Computed values

crystal	symmetry	case	experiment	functional	remark	result
Ti3TaNi2	Fmm2	-	-	PBEsol	-	softest optical mode frequency at q = 0 (negative if unstable) 118.7 cm-1; EPC constant λ 0.632; electron MFP at 300 K 1.784 nm
chalcopyrite CuInSe2	-	+0.8% equibiaxial strain in (110)	-	r2SCAN	-	strain perpendicular to the (110) plane -0.678 %
TaNiCu4	F-43m	-	-	r2SCAN	without LO-TO splitting	highest optical phonon frequency at Γ 413 cm-1
InGaTe3	P2_1/m	-	-	HSE06+D3(BJ)	-	formation energy -0.3 eV/atom
Ti2PtAl3	P3m1	-	-	LDA	doubtful: it includes the strain energy of another functional's geometry	formation energy -0.3 eV/atom
InGaPSb	R3m	under uniaxial strain of +1.2% in the [0001] direction	-	PET-OMat-S (machine-learned potential)	-	softest optical mode frequency at q = 0 (negative if unstable) 32.47 cm-1
Fe2Co3Si	P-3m1	-	-	optB88-vdW	doubtful: it includes the strain energy of another functional's geometry	formation energy -0.2 eV/atom
In3GaPAs3	R3m	-	-	r2SCAN	-	softest optical mode frequency at q = 0 (negative if unstable) 38.51 cm-1
GeSe2O6	P2_1/c	-0.5% equibiaxial strain in (100)	unstrained GeSe2O6 (P21/c): band gap 5.27 eV (powder, optical diffuse reflectance)	HSE06	-	calculated band gap Eg 5.8 eV
TaNb3Mo4	Pmmm	under uniaxial strain of +0.8% in the [010] direction	-	LDA	-	electronic density of states near the Fermi level (within about 0.2 eV) 0.617 states/eV per atom
As2OSe2	P2_1	-	-	r2SCAN+D3(BJ)	-	average volume per atom 22 Å³ per atom
PbTiO3	P2_1/m	-	PbTiO3 (P4mm): volume 12.66 Å³/atom (90 K, diffraction)	r2SCAN	-	average volume per atom 15 Å³ per atom
Sr2CdO3	P-3m1	-	-	SevenNet-0 (machine-learned potential)	-	formation energy -2.2 eV/atom
ScGaAl2N4	P-42m	under uniaxial strain of -1.5% in the [001] direction	-	PBEsol	-	average volume per atom 12 Å³ per atom
PdCuSn2	Fm-3m	-	-	PBEsol	without LO-TO splitting	highest optical phonon frequency at Γ 114 cm-1
Fe5Rh	C2/m	-	-	MACE-MPA-0 (machine-learned potential)	-	formation energy 0.0 eV/atom